First-principles data

strontium zinc niobate [P-3m1] by r2SCAN → calculated bandgap energy 3.25 eV
Cs2Te3 [Immm] by HSE06 → calculated bandgap energy 1.29 eV
fergusonite YNbO4 [C2/c] by r2SCAN → calculated bandgap energy 4.11 eV; vs measured: optical gap = 4.4 eV (at an unstated temperature, from Tauc plots of transmittance, on a single crystal)
RhNi3 [Pmmn], (001) surface, 8.8 Å film by HSE06 → calculated bandgap energy 0.00 eV
Ti4NbGa3(100) slab [I4/mmm], 10.9 Å thick film by HSE06 → calculated bandgap energy 0.00 eV
ScPd2Sn, (10-10) film, about 12 Å thick (on the ordered crystal's own axes) by HSE06 → calculated bandgap energy 0.00 eV
SrLa3Zn2(101) slab [P4/mmm], 14.5 Å thick film by PBEsol → calculated bandgap energy 0.00 eV
CaRuCuSi2(100) slab [I-4m2], 11.9 Å thick film by HSE03 → calculated bandgap energy 0.00 eV
Ni3InAl2, (110) film, slab thickness of about 8 Å, indexed in the ordered cell, Al atoms nearest the surface replaced with Ga by HSE06 → calculated bandgap energy 0.00 eV
Ir8Rh(100) slab [I4/mmm], 12.2 Å thick film by HSE06 → calculated bandgap energy 0.00 eV
Ba4CaZn, (101) film, ~8 Å thick, indexed on the ordered crystal's axes by HSE06 → calculated bandgap energy 0.00 eV
Ca2MgSe3(100) slab [Immm], 8.1 Å thick film by HSE06 → calculated bandgap energy 2.28 eV
sodium antimony disulfide, (001) film, ~11 Å thick, outermost Na replaced by Li by r2SCAN → calculated bandgap energy 0.68 eV
V3Rh2Pt(110) slab [P4/mmm], 3.8 Å thick film by HSE06 → calculated bandgap energy 0.00 eV
NaAgGaAlO4 [I-4] by CAM-B3LYP → calculated bandgap energy 6.01 eV
Ca2ScPd3 [P4/mmm] by optB86b-vdW → calculated bandgap energy 0.00 eV
orthorhombic yttrium indium oxide by vdW-DF-cx → calculated bandgap energy 2.82 eV; vs measured: YInO3 (P63cm): band gap = 3.8 eV (powder, diffuse reflectance edge)
Mg4WTe3O16 [C2] by HSE06 → calculated bandgap energy 4.29 eV
Sc4WRu5 [P4/mmm] by PBEsol → calculated bandgap energy 0.00 eV
La3Cu [Imm2] by r2SCAN+SOC → calculated bandgap energy 0.00 eV
VPt3S4Se4 [Pm] by HSE06+D3 → calculated bandgap energy 0.70 eV
SrLa4Pt4 [I4/m] by PBEsol → calculated bandgap energy 0.00 eV
MnPdNiGa(100) slab [I-4m2], 3.8 Å thick film by r2SCAN → calculated bandgap energy 0.00 eV
FeRu3P4 [C2] by HSE06 → calculated bandgap energy 0.00 eV
Rb2In3 [I4/mmm] by evGW0@r2SCAN → calculated bandgap energy 0.50 eV
ZrPt2Se5Te [Cm], sheet, number of layers: 2 by r2SCAN+rVV10 → calculated bandgap energy 0.69 eV
FeC6Sn2N6 [P-3] by rVV10 → calculated bandgap energy 3.22 eV
LiFe2P2 [Fmmm] by HSE06 → calculated bandgap energy 0.00 eV
KOsOBr4 [C2/m], sheet, 2 layers by r2SCAN+D3(BJ) → calculated bandgap energy 0.00 eV
BaMg2Ag2Ga2 [R-3m], (11-20) surface, 11.3 Å film by HISS → calculated bandgap energy 0.00 eV
Cs2PbSbH [P21/m], (010) surface, 9.3 Å film by PBEsol+D3(BJ) → calculated bandgap energy 0.16 eV
Na2YInSe4 [P2/m] by HSE06 → calculated bandgap energy 1.62 eV